Crystal, Symmetry, Case, Theory, Remark, Result, measured
SnGeSi2O8, Pmmm, +1.5% shear strain between [100] and [001], PBE0@PBE, -, calculated band gap 4.40 eV, -
Ni, Fm3̄m, -, revPBE, doubtful, magnetic moment 0.60 μB/atom, saturation moment per atom = 0.606 μB (extrapolated to 0 K)
Ga₂SeS, -, ultrathin sheet, revTPSS, -, electron effective mass 0.20 m_e, -
TaWMoS6, P3m1, -, rVV10, -, formation energy -1.00 eV/atom, -
NiAl₃, R3̄m, +1.5% (0001) biaxial strain, rSCAN, -, calculated band gap 0.00 eV, "unstrained NiAl3 (Pnma): band gap = 0 eV (metallic, no gap)"
Sc2InAl2N5, R3m, -, r²SCAN, -, volume 10.4 Å³/atom, -
Ba₂MgB₆O₁₂, R3̄, -, PBE, -, lattice constant a 7.151 Å; lattice constant c 17.07 Å; density 3.663 g/cm³; mean distance to the nearest neighbour 1.531 Å, "a = 7.094, c = 16.721 Å (293 K, diffraction)"
Mo2SeS3, -, "sheet, +0.8% biaxial strain in its plane", CHGNet 0.3.0 (machine-learned potential), -, "energy relative to the unstrained cell 1.894 meV/atom; mean in-plane stress, positive in tension 1.185 N/m", -
Mg₃Ti₂O₇, Cmc2₁, +2.4% (001) biaxial strain, rigid-ion Morse (force field), -, "energy relative to the unstrained cell 11.07 meV/atom; mean in-plane stress, positive in tension 6.920 GPa", -
Nb₄CN₃, Amm2, P6̄m2 ordered phase, PBEsol, doubtful: it includes the strain energy of another functional's geometry, energy relative to the Cmm2 order -0.936 meV/atom, -
Co₂TcO₄, Imma, -, PBE+U, -, largest spin moment on one atom 2.720 μB, -
BaSnO2S, P4/mmm, -, r²SCAN, doubtful, density of states within about 0.2 eV of the Fermi level 0.062 states/eV per atom, -
MoSiC₂, P4̄m2, "+3% biaxial strain parallel to (001), zero out-of-plane strain", WC, -, density of states within about 0.2 eV of the Fermi level 0.673 states/eV per atom; mean Fermi velocity 3.891 10⁵ m/s, -
NbSiC₂, Cm, -, SevenNet-0 (machine-learned potential), -, shear modulus (Hill average) 33.13 GPa; Young's modulus (Hill average) 94.19 GPa; Poisson's ratio (Hill average) 0.422; longitudinal speed of sound in a polycrystal 6.875 km/s; transverse speed of sound in a polycrystal 2.530 km/s; elastic Debye temperature 377.4 K, -
Mg₄HfSiO₈, C2/m, at 12 GPa, r²SCAN, -, longest distance from Si to its first shell of neighbours 1.851 Å; change in volume -6.248 %, -
Sr2FeO3Cl, P4/nmm, spins ferromagnetic, PBE, -, largest spin moment on one atom 3.725 μB, "Sr2FeO3Cl (P4/nmm): ordered moment = 3.929 μB (for Fe, 4 K, neutron powder diffraction)"